First-principles data

## Cu4Hg2SiGeS4Se4 (space group P1), at 4 GPa
DFT-r2SCAN results
V/N: 20.1 Å3/atom

## tetragonal cesium zinc arsenide (CsZn4As3) (space group P4/mmm, no. 123)
MACE-MPA-0 (machine-learned potential) results
V/N: 24.3 Å3/atom
experimental value: volume = 23.08 Å³/atom (200 K, diffraction)

## rhombohedral KBr3 (potassium tribromide) (space group R-3m, no. 166)
DFT-HSE06 results
V/N: 48.1 Å3/atom

## Ge2TeS3 (space group C2), -1% uniaxial strain along [010]
DFT-PBEsol results
V/N: 26.1 Å3/atom